{"compound": "β-chromium phosphate", "method": "rSCAN", "remark": "not the ground state", "maximum local spin moment [μB]": 2.859, "lab value": "ordered moment = 2.55 μB (for Cr, 5 K, powder neutron diffraction)"}
{"compound": "In2GeSiO7", "space_group": "Cm", "method": "PBEsol", "volume [Å3/atom]": 12}
{"compound": "orthorhombic ZrTi2VSi4", "space_group": "Pmmm, no. 47", "method": "PBE", "remark": "doubtful: it includes the strain energy of another functional's geometry", "formation energy per atom [eV per atom]": -0.4}
{"compound": "LiCl", "space_group": "F-43m", "method": "GW (G₀W₀@PBE)", "theoretical band-gap energy [eV]": 8.9, "lab value": "LiCl (NaCl structure, Fm-3m): band gap = 9.4 eV"}
{"compound": "tetragonal Ag2HgSiTe4", "space_group": "I-42m, no. 121", "method": "r²SCAN", "ρ_calc [g/cc]": 6.271, "average nearest-neighbour interatomic distance [angstrom]": 2.643, "lattice parameter along the a axis [angstrom]": 6.323, "cell parameter along the c axis [angstrom]": 12.65, "mean Ag-site bond distance (CN = 4) [angstrom]": 2.770}
{"compound": "cubic cesium antimonide (Cs3Sb)", "space_group": "Fm-3m, no. 225", "system": "at 2 gigapascals", "method": "r²SCAN", "directionally averaged hole effective mass (harmonic mean) [m_e]": 0.706}
{"compound": "trigonal HfZrCN", "space_group": "P3m1, no. 156", "method": "PBE", "basal-plane ρλ [10⁻¹⁶ Ω m²]": 22.11, "ρ0λ along c [10⁻¹⁶ Ω m²]": 8.337}
{"compound": "trigonal Pb3C2Ge", "space_group": "P3m1, no. 156", "method": "revTPSS", "remark": "doubtful: it includes the strain energy of another functional's geometry", "formation energy per atom [eV per atom]": 1.2}
{"compound": "cubic LaSnAlTiO6", "space_group": "F-43m, no. 216", "method": "MACE-MPA-0+D3(BJ) (machine-learned potential)", "volume [Å3/atom]": 11}
{"compound": "antiperovskite Sc3AlC", "method": "MACE-MPA-0 (machine-learned potential)", "formation energy per atom [eV per atom]": -0.6}
{"compound": "hexagonal NbWS2Se2", "space_group": "P-6m2, no. 187", "system": "at 2 gigapascals", "method": "GFN1-xTB (tight binding)", "volume [Å3/atom]": 17}
{"compound": "orthorhombic MgBe4SSe4", "space_group": "Imm2, no. 44", "method": "PET-MAD-S 1.6 (machine-learned potential)", "bulk modulus K [GPa]": 72}
{"compound": "trigonal MnFe5", "space_group": "P-3m1, no. 164", "system": "biaxial ε∥ = -1.5%, (0001) plane", "method": "PBEsol", "electronic DOS in a window of about ±0.2 eV centered on the Fermi energy [states/eV per atom]": 1.076, "degree of spin polarisation around EF [%]": 45.37, "maximum local spin moment [μB]": 2.074, "mean biaxial stress (tension positive) [GPa]": -7.652}
{"compound": "tetragonal TiNiCuAl", "space_group": "P4mm, no. 99", "method": "LAK", "net magnetic moment μ [μB/atom]": 0.3}
{"compound": "orthorhombic Ga4NAs2Sb", "space_group": "Pmm2, no. 25", "method": "PET-OMat-S (machine-learned potential)", "remark": "without LO-TO splitting", "highest optical phonon frequency at Γ [cm⁻¹]": 515}
{"compound": "hexagonal MoReTe4", "space_group": "P-6m2, no. 187", "system": "at 4 gigapascals", "method": "rVV10", "remark": "doubtful", "Fermi-level density of states [states/eV per atom]": 0.687}
{"compound": "tetragonal NaSbTe2", "space_group": "P4/mmm, no. 123", "method": "r²SCAN", "formation energy per atom [eV per atom]": -0.4}
{"compound": "orthorhombic LiAlVP3", "space_group": "Ama2, no. 40", "method": "PET-MAD-S 1.6 (machine-learned potential)", "remark": "doubtful: it relaxed to a cell whose proportions differ from the given one's by over 8%; without LO-TO splitting", "highest optical phonon frequency at Γ [cm⁻¹]": 435}
{"compound": "monoclinic zirconia (ZrO2)", "space_group": "C2/m, no. 12", "system": "cell parameters taken from TiO2", "method": "r²SCAN", "average nearest-neighbour interatomic distance [angstrom]": 1.907, "average first-shell bond length around the Zr site [angstrom]": 1.983}
{"compound": "monoclinic ordered W0.6Mo0.4", "space_group": "C2/m, no. 12", "method": "PBE", "electronic DOS in a window of about ±0.2 eV centered on the Fermi energy [states/eV per atom]": 0.521}
{"compound": "face-centered cubic copper", "method": "LDA", "remark": "doubtful", "electronic DOS in a window of about ±0.2 eV centered on the Fermi energy [states/eV per atom]": 0.288, "Voigt–Reuss–Hill shear modulus [GPa]": 65.72, "E_VRH [GPa]": 177.8, "elastic stiffness coefficient c11 [GPa]": 246.2, "elastic stiffness coefficient c12 [GPa]": 178.7, "elastic stiffness coefficient c44 [GPa]": 102.4, "lab value": "shear modulus = 48.3 GPa (293 K, 99.9% purity), Young's modulus = 125 GPa (fcc), C11 = 169 GPa (cubic, 298 K), C12 = 123 GPa (fcc, single crystal, 298 K), C44 = 75 GPa (single crystal, 300 K)"}
{"compound": "hexagonal In2Si3O9", "space_group": "P6_3/mcm, no. 193", "method": "LDA", "formation energy per atom [eV per atom]": -2.6}
{"compound": "CuAu-ordered GaP0.5As0.5", "method": "PBEsol", "volume [Å3/atom]": 21}
{"compound": "orthorhombic aluminum niobate (AlNbO4)", "space_group": "Cmmm, no. 65", "system": "(001)-plane biaxial strain: +2%, cell clamped out of plane", "method": "HSE06@PBE", "theoretical minimum direct band gap [eV]": 3.370}